tetragonal La2IrPt3Ga4 (P-4m2, No. 115) / r2SCAN / compression modulus: 134 GPa
Ca3Cu2Ga9 (Immm) / r2SCAN / compression modulus: 68 GPa
tetragonal Pt5Ge2 (P4/mmm, No. 123) / r2SCAN / compression modulus: 216 GPa
half-Heusler HoPtSb / r2SCAN / compression modulus: 112 GPa
Zr6RuSn2 (P-62m) / r2SCAN / compression modulus: 115 GPa
trigonal Y2PdPt3In2 (P3m1, No. 156) / r2SCAN / compression modulus: 127 GPa
Sn4S5 (I4/m) / r2SCAN+rVV10 / compression modulus: 54 GPa
HfZr2Sn (P4/mmm) / r2SCAN / compression modulus: 109 GPa
Ca2LaMg (I4/mmm) / r2SCAN / compression modulus: 24 GPa
orthorhombic SmIrGe2 (Immm, No. 71) / r2SCAN / compression modulus: 130 GPa
rhombohedral TaNi4Al3 (R-3m, No. 166) / r2SCAN / compression modulus: 188 GPa
orthorhombic Y4Ni3Al (Pmm2, No. 25) / r2SCAN / compression modulus: 73 GPa
monoclinic La2Rh2Al (C2/c, No. 15) / r2SCAN / compression modulus: 88 GPa
cubic ScNiPdZn (F-43m, No. 216) / r2SCAN / compression modulus: 136 GPa
TiAu2Zn (P4/mmm) / r2SCAN / compression modulus: 142 GPa
orthorhombic In2Te2S (Imm2, No. 44) / r2SCAN+rVV10 / compression modulus: 25 GPa
CaMnO3 (P6322) / r2SCAN+U / compression modulus: 116 GPa [expt.: CaMnO3 (orthorhombic perovskite, Pnma): bulk modulus = 154.4 GPa (powder, energy-dispersive XRD under pressure)]
CrRh6Cu (P4/mmm) / r2SCAN / compression modulus: 241 GPa
hexagonal LiTcO4·3H2O (P63mc, No. 186) / r2SCAN+rVV10 / compression modulus: 29 GPa
rhombohedral La8As3PS4 (R-3m, No. 166) / r2SCAN+rVV10 / compression modulus: 79 GPa
YSc2GaC (P4/mmm) / r2SCAN / compression modulus: 98 GPa
orthorhombic La4Rh3Zn (Pmm2, No. 25) / r2SCAN / compression modulus: 66 GPa
tetragonal Li2TlPSe4 (I-42m, No. 121) / r2SCAN+rVV10 / compression modulus: 30 GPa
tetragonal Zr2Ru3In (P4/mmm, No. 123) / r2SCAN / compression modulus: 188 GPa